DFT results

With r2SCAN, we obtain for RuCu₃Si₈P₁₂ [P1] a formation energy per atom of -0.2 eV atom⁻¹. With HSE06+D3, we obtain for Nd₃Au₃Bi₄ [I-43d] a formation energy per atom of -0.9 eV atom⁻¹. Calculations on Mg₂Ga₂O₅ [Ima2] with r²SCAN+rVV10 yield a formation energy per atom of -2.4 eV atom⁻¹. With r²SCAN+rVV10, we obtain for Cd₃BeSe₄ [P-43m] a formation energy per atom of -0.7 eV atom⁻¹. With r2SCAN, we obtain for Co₃FeO₈ [Immm] a formation energy per atom of -1.2 eV atom⁻¹. With r²SCAN+U, we obtain for MgMnTe₂ [P-4m2] a formation energy per atom of -0.8 eV atom⁻¹. Calculations on BaTeS₃ [Pnma] with r²SCAN+rVV10 yield a formation energy per atom of -1.1 eV atom⁻¹. With r2SCAN, we obtain for Y₆Co₂In [Immm] a formation energy per atom of -0.2 eV atom⁻¹. Calculations on Rb2InGe4As7 [Cm] with r2SCAN yield a formation energy per atom of -0.3 eV atom⁻¹. Calculations on AuZn₁₅Sn₁₆Sb₃₂ [P-4] with PBEsol yield a formation energy per atom of 0.0 eV atom⁻¹. Calculations on Gd2Ni3Si [R-3m] with r²SCAN+rVV10 yield a formation energy per atom of -0.5 eV atom⁻¹. With r²SCAN+rVV10, we obtain for ZnMoTeO₆ [P2₁2₁2] a formation energy per atom of -1.7 eV atom⁻¹. Calculations on TaS5 [P21/m] with rev-vdW-DF2 yield a formation energy per atom of -0.5 eV atom⁻¹. Calculations on Ca₂Fe₂Ni₁₅ [R-3m] with r2SCAN yield a formation energy per atom of -0.1 eV atom⁻¹. Calculations on Sc₃SeS₃ [I4₁32] with r²SCAN+rVV10 yield a formation energy per atom of -2.1 eV atom⁻¹. With r²SCANh, we obtain for Ba₃GeO₅ [I4/mcm] a formation energy per atom of -2.7 eV atom⁻¹. With HSE06, we obtain for NaSr₇Ag₈(AsO₄)₈ [Cm] a formation energy per atom of -1.6 eV atom⁻¹. Calculations on AgSnTe₂ [R-3m] with r²SCAN+rVV10 yield a formation energy per atom of -0.2 eV atom⁻¹. Calculations on TlAgTe [I4/m] with r²SCAN+rVV10 yield a formation energy per atom of -0.2 eV atom⁻¹. In the lab, TlAgTe (Pnma) shows a formation enthalpy of -63.59 kJ/mol (298 K, EMF). Calculations on Pt₂TiSi [Pnma] with r2SCAN yield a formation energy per atom of -0.9 eV atom⁻¹. With PBE0, we obtain for Ba₁₆Hf₇RuO₃₂ [P4/mmm] a formation energy per atom of -3.1 eV atom⁻¹. With r²SCAN+U, we obtain for NiCoO3 [P-1] a formation energy per atom of -1.0 eV atom⁻¹. With r2SCAN, we obtain for CaTi(SO₄)₃ [R3c] a formation energy per atom of -2.1 eV atom⁻¹. Calculations on Cu₂ZnSiTe₂Se₂ [C2] with r2SCAN yield a formation energy per atom of -0.3 eV atom⁻¹.